Calculated properties

With r2SCAN, we obtain for As3 Ni5 Sr1 (No. 63) a mass density of 7.50 g/cm^3, an energy relative to competing phases of -61 meV per atom, a crystal binding energy relative to isolated atoms of 4.29 eV per atom and a density of states at the Fermi level of 0.51 per eV per atom.
Calculations on Cl1 Ir1 Te2 (No. 14) with r2SCAN+rVV10 yield a ΔE$_f$ of -0.54 eV per atom.
Calculations on Cs1 I3 Sc1 (No. 194) with HSE06 yield a mass density of 4.39 g/cm^3.
Calculations on Ni2 Rh1 Te2 (No. 11) with PBE yield a ΔE$_f$ of -0.16 eV per atom.
With HSE06, we obtain for Br3 In1 Tl2 (No. 63) a computed energy band gap of 2.31 eV.
Calculations on In5 Rh1 Tb1 (No. 123) with PBE yield a V/N of 23.5 Å³/atom. When it is measured, the volume is 22.48 Å³/atom (293 K, diffraction).
Calculations on Cl16 Ti6 Y1 (No. 58) with r2SCAN+rVV10 yield a V/N of 21.7 Å³/atom.
Calculations on a-type KCuF$_3$ with HSE06 yield a computed direct gap E$_g$^dir of 4.60 eV and a mass density of 3.83 g/cm^3.
With r2SCAN, we obtain for ErPdB4 (Pmma) a mass density of 8.10 g/cm^3 and a density of states at the Fermi level of 0.205 per eV per atom.
With r2SCAN, we obtain for CsFe(CN)3 (R3m) a frequency of the most intense infrared-active mode of 2122 cm-1, a maximum IR mode intensity of 1148 km/mol per formula unit, a ΣI_IR/V (all modes) of 13.22 km/mol per Å³ and an ω$_{max}$(Γ) without LO-TO splitting of 2174 cm-1.
Calculations on Hg1 I2 O2 Pb2 (No. 12) with r2SCAN yield a magnetization M of 0.00 μ_B/atom.
With r2SCAN, we obtain for Li5 Lu1 Nd4 S8 Se2(0001) (No. 166) (remark: 4f levels left out) an E$_{vac}$ − E$_{VBM}$ of 4.61 eV.
With r2SCAN+U, we obtain for F6 Ni1 Pd1 Rb2 (No. 123) a mass density of 5.07 g/cm^3.
Calculations on C2 Li2 O6 Zn1 (No. 2) with r2SCAN+rVV10 yield a V/N of 9.2 Å³/atom.
With r2SCAN+rVV10, we obtain for rock-salt AgCl (No. 225) a V/N of 20.8 Å³/atom. Measurements on AgCl (Fm-3m) find a volume of 21.33 Å³/atom (diffraction).
With r2SCAN, we obtain for Ru1 Si1 U1 (No. 62) (spin-restricted) a V/N of 16.5 Å³/atom.